formula	space group	system	method	cell volume per atom [Å³/atom]	experimental value
Sr15LaTi7IrO32	Pm	-	r²SCANh	13.5	-
monoclinic WMoO6	Pc, monoclinic	-	r²SCAN	13.2	-
cubic thallium astatide (TlAt)	Fm-3m, cubic	-	HSE	46.9	-
CaFeO3	P21/c	-	HSE	10.6	-
orthorhombic Sc2Si3S	Cmcm, orthorhombic	-	r²SCAN	17.2	-
rhombohedral Ni16GaSi31H	R3m, rhombohedral	spin-paired calculation	r²SCAN	12.8	-
cubic beryllium aluminate (BeAl2O4)	Fd-3m, cubic	-	HSEsol	8.0	BeAl2O4 (Pnma): volume = 8.14 Å³/atom (diffraction)
Pb2Hf4N3	P-3m1	-	r²SCAN	17.0	-
orthorhombic AcPS	Pnma, orthorhombic	-	r²SCAN+rVV10	25.3	-
rhombohedral Zr9Ta7N24	R3, rhombohedral	-	r²SCAN	12.4	-
RbGaPo2	I4/mcm	-	HSE	37.7	-
monoclinic CaSi2S5	C2/m, monoclinic	-	r²SCAN	25.8	-
cubic TiSi31	I-43m, cubic	-	r²SCAN	20.5	-
rhombohedral Sc10V10C19	R-3m, rhombohedral	-	r²SCAN	10.9	-
trigonal In2Ga2O3(AsO4)2	P321, trigonal	-	r²SCAN+rVV10	12.2	-
orthorhombic Bi3Ni2CoO8	Pmc2_1, orthorhombic	-	r²SCAN+U	13.2	-
BaBeO2	Cmcm	-	r²SCAN	18.8	-
tetragonal Ca3V2H4Si2O8	I-42d, tetragonal	-	r²SCAN	11.4	-
triclinic K(HNO3)2(NO3)	P1, triclinic	-	r²SCAN+D3	11.8	-
monoclinic KBiNiO3	P2_1/m, monoclinic	-	r²SCAN	16.2	-
MgAl30O45	R3	-	r²SCAN	8.8	-
orthorhombic Zr5Al13Ge2	Immm, orthorhombic	-	r²SCAN	17.4	-
orthorhombic Th4TiN5	Pmmn, orthorhombic	-	r²SCAN	16.0	-
Ta4VW2Sn2	I4/mmm	-	r²SCAN	18.0	-
rhombohedral Ti3Au2C2	R-3m, rhombohedral	-	r²SCAN	13.4	-
orthorhombic molybdenum digermanide (MoGe2)	Fddd, orthorhombic	-	r²SCAN	15.3	MoGe2 (Pnma): volume = 15.65 Å³/atom (diffraction)
orthorhombic Na4Zn3S5	Pnma, orthorhombic	-	r²SCAN	19.7	-
Sc2Zr2Tl4C3	R-3m	-	r²SCAN	19.1	-
rhombohedral K27Li5Si32	R3, rhombohedral	spin-paired calculation	r²SCAN+rVV10	29.8	-
orthorhombic TlBa4In3O10	Pma2, orthorhombic	-	r²SCAN	17.2	-
MgSi4C4O	R3m	-	HSEsol	10.1	-
Y4BiSb3	Pm-3m	-	r²SCAN	30.3	-